Calculated properties

Compound; Space group; System; measured; Functional; Remark; Calculated smallest direct gap [eV]
ZnSnSb2; I-42d; (110) surface, 8.9 Å film; bulk ZnSnSb2 (chalcopyrite, I-42d): band gap 0.4 eV (298 K); revPBE+D3(BJ); doubtful: the gap is so narrow that the bands may be crossed or inverted; 0.658
In2GaAlN4; R3m; (11-20) surface, 8.3 Å film; -; SCAN; -; 0.881
RbTeTl; Pnma; (010) facet, 5.1 Å thin film; -; DFT (PBEsol); -; 1.517
Mo₃S₄SeTe; Cm; two-dimensional crystal, layer count 1; -; HSEsol; -; 2.052
γ-cuprous iodide; F4̄3m; (110) facet, 18.9 Å thin film; bulk CuI (sphalerite, F-43m): band gap 3.06 eV (298 K); DFT (PBEsol); -; 1.384
elpasolite dipotassium sodium aluminum hexafluoride; -; -; -; HSE06@PBE; -; 9.491
alpha-quartz silicon dioxide; P3₁21; (101̄0) facet, 5.7 Å thin film; bulk SiO2 (P42/mnm): optical gap 8.75 eV (single crystal, 290 K, optical absorption threshold); HSE06+D3(BJ); -; 5.146
AlAs₂Ga₄InP₄; Cm; (010) facet, 5.9 Å thin film; -; HSE06@PBE; -; 0.979
BiSb3Se3Te3; Cm; sheet, 1 layer; -; HSE06@PBE; -; 1.315
K2NaAlAs2; Ibam; -; -; HSE06@PBE; -; 1.886
zinc-blende Si₀.₅Ge₀.₅; F4̄3m; (110) facet, slab thickness 9.9 Å, H-passivated; -; HSE06@PBE; -; 1.769
Al₃B₂P₅; Imm2; (100) facet, 3.6 Å thin film; -; HSE06@PBE; -; 2.612
GaInS₃; Cc; (010) facet, 6.7 Å thin film; bulk GaInS3 (P61): band gap 2.73 eV (imaging spectroscopic ellipsometry); HSE06@PBE; -; 2.667
ordered Mg₀.₅Zn₀.₅Cl₂; P2/m; two-dimensional crystal, layer count 1; -; HSE06@PBE; -; 6.147
2H-SiC; P63mc; -; SiC (cubic, F-43m): smallest direct gap 6.0 eV (300 K); DFT (r2SCAN); -; 4.487
Al₃N₄Y; C2/m; -; -; DFT (PBE); -; 2.209
Pt₃SSe₅; Cm; two-dimensional crystal, layer count 2; -; PBE+D3(BJ); -; 0.373
Cd2ZnSeTe2; P3m1; (11-20) surface, 8.8 Å film; -; HSE06@PBE; -; 2.158
AsBaCdF; P4/nmm; (100) facet, 8.8 Å thin film; -; PBE0@PBE; -; 2.185
byströmite (magnesium antimonate); -; (100) facet, 9.5 Å thin film; bulk MgSb2O6 (P42/mnm): optical gap 4.05 eV (the middle of three measurements from 3.86 to 4.3 eV, at an unstated temperature); PBE0@PBE; -; 4.230
GeSb₂Se₂Te₂; R3m; two-dimensional crystal, layer count 2; -; DFT (LDA); doubtful: the gap is so narrow that the bands may be crossed or inverted; 0.088
AlNbAs2Br2; Pm; sheet, 2 layers; -; HSE06@PBE; -; 1.017
gallium orthoniobate (GaNbO₄); C2/m; (001) facet, 12.6 Å thin film; -; HSE06@PBE; -; 5.592
orthorhombic MgGeN2; Pna21; (010) surface, 6.6 Å film; MgGeN2 (Pna21): band gap 4.28 eV (film, optical transmittance); PBE0@PBE; -; 4.065
Sr4As2O; I4/mmm; (100) surface, 9.7 Å film; -; HSE06@PBE; -; 1.052
AlGaO₃; R3c; (112̄0) facet, 4.9 Å thin film; AlGaO3 (alloy, R-3c): band gap 6.45 eV (film, XPS energy-loss onset); HSE06@PBE; -; 3.519
H₄MoN₂Si; Amm2; -; -; HSE06@PBE; -; 2.864
magnesium metagermanate (MgGeO₃); C2/m; (100) facet, 18.5 Å thin film; bulk MgGeO3 (Pbca): optical gap 5.68 eV (polycrystal, 295 K, diffuse reflectance); DFT (r2SCAN); -; 3.536
silver tantalate (AgTaO₃); R3̄c; -; -; DFT (PBEsol); -; 1.797
theta-aluminium oxide; -; (100) facet, 17.0 Å thin film; bulk Al2O3 (R-3c): band gap 8.8 eV; DFT (LDA); -; 4.681
In2Al3P2As3; R3m; (11-20) surface, 8.1 Å film; -; DFT (LDA); -; 1.421
wurtzite tin monocarbide; P6₃mc; (112̄0) facet, slab thickness 5.3 Å, H-passivated; -; HSE06@PBE; -; 4.060